First-principles data

Formula	Symmetry	Case	Functional	Remark	Result	experiment
fluorite-type copper dialuminide	-	-	HSE06	-	cell volume per atom 15.9 Å³/atom	CuAl2 (I4/mcm): volume 14.96 Å³/atom (diffraction)
Ca2Al4SnGe	Cmmm	-	PET-OMAD-S (machine-learned potential)	-	Voigt–Reuss–Hill shear modulus 35.09 GPa; polycrystalline Young's modulus (Hill) 86.87 GPa; highest zone-center phonon frequency of the computed cell 280.1 cm-1; Poisson's ratio (Hill) 0.238; longitudinal wave speed cL in a polycrystal 5.114 km s⁻¹; vt (polycrystal) 3.000 km s⁻¹	-
YScTi4Co2	Pm	1 + 1 superlattice	MACE-MPA-0 (machine-learned potential)	-	heat of formation -0.14 eV atom⁻¹	-
RbBrF	I4/mmm	-	PET-MAD-S 1.6+D3(BJ) (machine-learned potential)	-	cell volume per atom 26.1 Å³/atom	-
LiTlBr2Cl2	Cm	1 + 1 superlattice	LDA	-	cell volume per atom 24.3 Å³/atom	-
CuHg2BSe2S2	C2	1 + 1 superlattice	SOGGA11-X	-	median energy of optical transitions 6.771 eV	-
CaLaSe2	P4/mmm	-	HSE06	-	theoretical E_gap 0.00 eV	-
MnCo2Al4	P4/mmm	-	PBEsol+DMFT	not the ground state	largest lasting magnetic moment of any d shell in the paramagnetic regime 1.536 μ_B; largest instantaneous d-shell magnetic moment 2.306 μ_B; quasiparticle mass enhancement factor m*/mb 2.691	-
Sc4CoZnAlGa	R3m	1 + 1 superlattice	SevenNet-0 (machine-learned potential)	-	heat of formation -0.48 eV atom⁻¹	-
CaScCuSe3	P21/m	-	PBEsol	doubtful: the gap is so narrow that the bands may be inverted	orientationally averaged effective hole mass (harmonic average) 0.542 m₀	-
BaCuSi2	Cmcm	-	r2SCAN+D4	-	average DOS within approximately ±0.4 eV of the Fermi level 0.408 states/eV per atom	-
Cr2B (dichromium boride)	I4/mcm	-	SevenNet-0 (machine-learned potential)	-	heat of formation -0.49 eV atom⁻¹	-